PET-OMat-S (machine-learned potential) gives R8 Si (R-3) a Voigt–Reuss–Hill shear modulus of 55.10 GPa, a Hill Young's modulus EH of 133.5 GPa, a total-energy difference E − E_Cmcm of 80.29 meV/atom, a νH of 0.212, a Vickers hardness (empirical model) of 8.320 GPa and a longitudinal acoustic velocity (polycrystalline average) of 7.679 km/s. In experiments on Si (Fd-3m), the shear modulus is 66.6 GPa (isotropic aggregate from single-crystal elastic data), the Young's modulus is 165 GPa (bulk), the Poisson's ratio is 0.223 (isotropic average of measured elastic constants), the microindentation hardness is 11.27 GPa and the longitudinal speed of sound is 9 km/s (anisotropic).
DFT (PBE) predicts that Al6Sb5Bi (P-4m2) has a formation energy from the elements of -0.13 eV per atom.
DFT (PBE) gives wurtzite MgTe (+3% biaxial strain in the (10-10) plane, other dimensions held) a hole conductivity effective mass (directional harmonic mean) of 0.500 m0, an elastic strain energy of 13.94 meV/atom and an average in-plane stress (σxx + σyy)/2 (tensile > 0) of 2.058 GPa.
PET-MAD-S 1.6 (machine-learned potential) predicts that Zr2Ir (I4/mcm) (-0.5% biaxial strain in the (001) plane) has an elastic strain energy of 0.918 meV/atom and an average in-plane stress (σxx + σyy)/2 (tensile > 0) of -1.475 GPa.
PET-OMat-S (machine-learned potential) predicts that MoNi2Cu (P-6m2) has a bulk modulus of 181 GPa.
DFT (PBEsol) gives rutile-type SiO2 a crystal density of 4.228 g/cc, a unit cell dimension a of 4.194 Å, a c-axis length of 2.683 Å and an average distance from the Si site to its 4 nearest neighbors of 1.768 Å. As measured, SiO2 (P42/mnm) has a density of 4.3 g/cm³ (stishovite, approximate) and a = 4.179, c = 2.665 Å (stishovite, 298 K, X-ray diffraction).
PBE+D3(BJ) predicts that Sb2SSeTe (R3m) (-0.75% biaxial strain in the (0001) plane) has a softest optical mode frequency at q = 0 (negative if unstable) of 49.10 cm⁻¹.
Tersoff (force field) predicts that wurtzite GaAs (P63mc) has a Voigt–Reuss–Hill shear modulus of 39.21 GPa, a Hill Young's modulus EH of 99.87 GPa and an energy difference ΔE with respect to the zincblende phase of 0.00 meV/atom. As measured, GaAs (F-43m) has a Young's modulus of 116 GPa. As measured, GaAs (zincblende, F-43m) has a shear modulus of 48.8 GPa (isotropic polycrystal average).
r2SCAN meta-GGA gives NiNa2F4 (Pbam) a maximum site-projected spin moment of 1.760 Bohr magnetons.
revPBE predicts that Co3Fe (Pm-3m) has a net magnetic moment μ of 1.89 Bohr magnetons per atom.
PET-OMAD-S (machine-learned potential) predicts that α-GaN (+2% uniaxial strain along [0001]) has an elastic strain energy of 4.665 meV/atom and an applied uniaxial stress (σ > 0 for tension) of 6.481 GPa.
RPBE gives NbTaAg2O6 (R3) an elastic constant C33 of 197.1 GPa, an elastic constant C44 of 23.68 GPa, a νH of 0.376, a longitudinal acoustic velocity (polycrystalline average) of 4.659 km/s, a vt (polycrystal) of 2.080 km/s and a Debye temperature (elastic) of 297.4 K.
r2SCAN meta-GGA predicts that ordered Zr0.5Ti0.5O2 (I-4m2) (+2% biaxial strain in the (001) plane) has a calculated bandgap of 2.43 eV. In the lab, unstrained Zr0.5Ti0.5O2 (alloy, Pbcn) shows a band gap of 3.65 eV (diffuse reflectance at room temperature).
PBE+D3(BJ) predicts that ReHfS2Se2 (P3m1) (+1.5% biaxial strain in the (0001) plane) has a (0001) out-of-plane strain of -0.358 %.
DFT-LDA gives NiCoW2 (Fm-3m) (at 6 GPa) a density of states N(E) averaged over approximately EF ± 0.2 eV of 1.455 states/eV per atom.
DFT (PBEsol) gives InBAs2 (R3m) a volume of 20.4 Å³/atom.
r2SCAN meta-GGA predicts that fcc Pd (remark: doubtful) has a ΔE vs. HCP of -39.21 meV/atom.
DFT (PBEsol) predicts that NiCo (R-3m) has a unit cell dimension a of 2.440 Å, a c-axis length of 12.05 Å, a crystal density of 9.427 g/cc and an average distance from each atom to its closest neighbor of 2.440 Å.
DFT (PBEsol) gives FeSi-type RuSi (-3% uniaxial strain along [111]) an elastic strain energy of 13.96 meV/atom and an applied uniaxial stress (σ > 0 for tension) of -11.36 GPa.
DFT (PBE) predicts that Mo4YN5 (P4/mmm) (-3% uniaxial strain along [001]) has a density of states N(E) averaged over approximately EF ± 0.2 eV of 0.724 states/eV per atom.
HSE06@PBE gives rutile SnO2 (P4_2/mnm) a calculated direct band gap of 2.698 eV. As measured, it has a band gap of 3.6 eV (bulk).
WC predicts that B1 InN (+2.25% shear strain between [110] and [001]) has a density of states at the Fermi level of 0.005 states/eV per atom.
DFT (PBEsol) predicts that OsK2F5Br (I4mm) (remark: doubtful: it includes the strain energy of another functional's geometry) has a formation energy from the elements of -1.99 eV per atom.
GLLB-SC gives B2 AuCs (at 8 GPa) a calculated bandgap of 2.04 eV. In the lab, AuCs (Pm-3m) at ambient pressure shows an optical gap of 2.6 eV (optical absorption).